DFT results

AgSnF₇ in Cm
functional: DFT (r2SCAN)
E_f: -1.9 eV/atom

Pr3Nb2N6 in I4/mmm
functional: DFT (r2SCAN)
E_f: -1.5 eV/atom

BaBe₂Cl₆ in C2
functional: DFT (r2SCAN)
cell volume per atom: 24 A^3/atom

CaLu2Po4 in Imma
functional: r²SCAN+rVV10
cell volume per atom: 35 A^3/atom

ilmenite-type NaNbO3 in R-3
functional: DFT (r2SCAN)
highest Γ-point phonon frequency without LO–TO splitting: 795 cm⁻¹
frequency of the most intense Raman mode in the 700–1400 cm⁻¹ range: 729 cm⁻¹
dS/dΩ of the strongest Raman line within 700–1400 cm⁻¹: 396.4 10⁻⁹ per cm and steradian
combined scattering efficiency of all Raman peaks from 700 to 1400 cm⁻¹ (longitudinal optical phonons omitted): 396.4 10⁻⁹ per cm and steradian
area of the most intense Raman band in the 700–1400 cm⁻¹ range as a percentage of the full-spectrum area: 43 %

Ti₂O₃(OH)₂·2H₂O in C2/m
functional: r²SCAN+rVV10
E_f: -2.0 eV/atom

Li₂BeH₄ in Pmn2₁
functional: hybrid DFT (HSE06)
calculated energy gap: 5.9 eV

RbLiPdAs2 in Cmcm
functional: r²SCAN, of the electrons alone, at long wavelengths
real part of the refractive index: 3.463
birefringence Δn: 1.306

CsCuCd₃S₄ in P3m1
functional: r²SCAN+rVV10
crystallographic density D_x: 4.95 g/cm^3
cohesion energy: 3.14 eV/atom

delafossite CuGaO₂ in R3̄m
functional: DFT (r2SCAN)
r2SCAN high-frequency relative permittivity: 5.47

ZrB2O4F2 in Amm2
functional: HSE06, of the electrons alone, at long wavelengths
birefringence Δn: 0.287
real part of the refractive index: 1.521

HgIn₂Se₄ in I4̄
functional: hybrid DFT (HSE06)
calculated E_g^dir: 1.45 eV
measured: band gap 1.58 eV (experimental column of Table 2)

ThIrP in P3m1
functional: DFT (r2SCAN)
E_f: -1.4 eV/atom

Cs₂Os₃Ge₃ in P6̄m2
functional: the learned potential PET-MAD, at its own relaxed structure and not DFT's
V_0 (MLIP-relaxed structure): 26.97 A^3/atom
MLIP formation energy (MLIP-relaxed structures): 0.021 eV/atom
machine-learned force field energy above the hull of competing phases at MLFF-optimised geometries: 197 meV atom⁻¹

rock-salt AgCl in Fm3̄m
functional: DFT (r2SCAN)
cell volume per atom: 21 A^3/atom
measured: volume 21.33 Å³/atom (diffraction)

AgReO₄ in I4₁/amd
functional: a learned potential, harmonic, on a structure that the potential relaxed and DFT didn't
minimum optical mode frequency at Γ from a machine-learning force field (MLFF, imaginary modes negative): -55 cm⁻¹
maximum phonon frequency at Γ from a machine-learned interatomic potential (no NAC): 995 cm⁻¹
MLIP-predicted frequency of the softest cell-doubling mode (negative for an unstable mode): -24 cm⁻¹
MLIP minimum phonon frequency ω_min (negative if imaginary, otherwise 0): -55 cm⁻¹
highest phonon wavenumber calculated with a machine-learning force field: 995 cm⁻¹
measured: AgReO4 (I41/a): highest zone-centre phonon 943 cm⁻¹ (powder, Raman)

Lu2CCl2 in R-3m
functional: r²SCAN+D4
crystallographic density D_x: 7.07 g/cm^3
formation energy with respect to competing phases: -51 meV atom⁻¹

scheelite-type KReO₄
functional: r²SCAN, of the electrons alone, at long wavelengths
real part of the refractive index: 1.626
birefringence Δn: 0.040
measured: refractive index 1.643 (tetragonal, at 589 nm)

CsBr₂Cl in Pnma
functional: r²SCAN+rVV10 with independent particles and HSE06's gap, at long wavelengths
IPA birefringence Δn(0) in the static limit: 0.582
static refractive index in the independent-particle approximation: 1.97

HfTi₃Sn₂ in P6̄m2
functional: DFT (r2SCAN)
calculated energy gap: 0.0 eV

NaSrSbI2 in P4/nmm
functional: r²SCAN+rVV10
cell volume per atom: 33 A^3/atom

Tl2CdSnTe4 in I-42m
functional: r²SCAN+rVV10
crystallographic density D_x: 7.31 g/cm^3
formation energy with respect to competing phases: -17 meV atom⁻¹
cohesion energy: 2.82 eV/atom

AgCuO₂ in C2/m
functional: DFT (r2SCAN)
formation energy with respect to competing phases: 28 meV atom⁻¹
density of states at the Fermi energy: 0.15 per eV per atom

2H-YCuO2 in P63/mmc
functional: HSE06, of the electrons alone, at long wavelengths
birefringence Δn: 0.133
real part of the refractive index: 2.019